Calculated properties

GaIn₂Sc₂N₅ [R3m] (+1.5% biaxial strain parallel to (0001)) was studied in BLYP, where its V/N equals 12.7 Å³/atom. Within GGA-PBE, ordered Sn₀.₅Si₀.₅C [P3m1] (-1.2% biaxial strain parallel to (0001)) is found to have a V/N of 13.1 Å³/atom. VW₂N₃ [Immm] was studied in GGA-PBEsol (remark: not the ground state), where its V/N equals 9.6 Å³/atom. In experiments on HFeO2 (Pnma), the volume is 8.63 Å³/atom (273 K, diffraction). goethite (HFeO₂) [Pnma] was studied in GGA-PBE, where its V/N equals 8.8 Å³/atom. Within MACE-MPA-0 (machine-learned potential), Al₂In₄NSb₅ [P3m1] is found to have a V/N of 30.6 Å³/atom. Within GGA-PBEsol, CrNbHfN₃ [P3m1] (+2% axial strain in the [0001] direction) is found to have a V/N of 10.2 Å³/atom. Within PET-OMAD-S (machine-learned potential), Al₂Ti₄CN [P3̄m1] (-3.6% biaxial strain parallel to (101̄0)) is found to have a V/N of 12.5 Å³/atom. Within GGA-PBE, Co₂Te₃ [R3̄] is found to have a V/N of 20.8 Å³/atom. Within PBE+D3(BJ), W3NbS8 [P-6m2] is found to have a V/N of 17.7 Å³/atom. In the lab, TiPdGe (P-62m) shows a volume of 15.52 Å³/atom (293 K, diffraction). TiPdGe [P4/nmm] was studied in rev-vdW-DF2, where its V/N equals 16.3 Å³/atom. GeCSe₄ [Cc] was studied in MACE-MPA-0 (machine-learned potential), where its V/N equals 28.6 Å³/atom. Within GGA-PBE, VGaPb₂O₆ [P4/mmm] is found to have a V/N of 12.1 Å³/atom. Within GGA-PBE, Ca₂BaF₆ [P3̄m1] is found to have a V/N of 16.1 Å³/atom. As measured, OsSi (P213) has a volume of 13.22 Å³/atom (diffraction). B20 OsSi was studied in r²SCAN, where its V/N equals 13.5 Å³/atom. Within EAM (force field), NiPtPd [P3m1] is found to have a V/N of 13.6 Å³/atom. ordered InSe₀.₇₅S₀.₂₅ [Cm] (-1.5% biaxial strain parallel to (100)) was studied in PBE+D3(BJ), where its V/N equals 28.0 Å³/atom. Within GGA-PBE, Re₂₄Cr₄Ti [I4̄3m] is found to have a V/N of 15.2 Å³/atom. Within PET-MAD-S 1.6 (machine-learned potential), NbMo3As4 [Pm] (+0.5% biaxial strain in the (001) plane) is found to have a V/N of 16.8 Å³/atom. In2GaN2As [P3m1] (-2% uniaxial strain along [0001]) was studied in GGA-PBE, where its V/N equals 18.2 Å³/atom. As measured, unstrained HgTe (F-43m) has a volume of 33.85 Å³/atom (diffraction). HgTe [F4̄3m] (+1.6% axial strain in the [001] direction) was studied in GGA-PBEsol, where its V/N equals 34.7 Å³/atom. Within PET-MAD-S 1.6 (machine-learned potential), ordered Mg₀.₅Zn₀.₅O [C2/m] is found to have a V/N of 9.5 Å³/atom. Experimentally, KIr4O8 (I4/m) has a volume of 12.23 Å³/atom (110 K, diffraction). Within GGA-PBE, KIr4O8 [I4/m] is found to have a V/N of 12.6 Å³/atom. Zr₂CN [R3̄m] was studied in MS2, where its V/N equals 12.5 Å³/atom. Within r²SCAN, Ge4Te3Se [R3m] is found to have a V/N of 27.2 Å³/atom.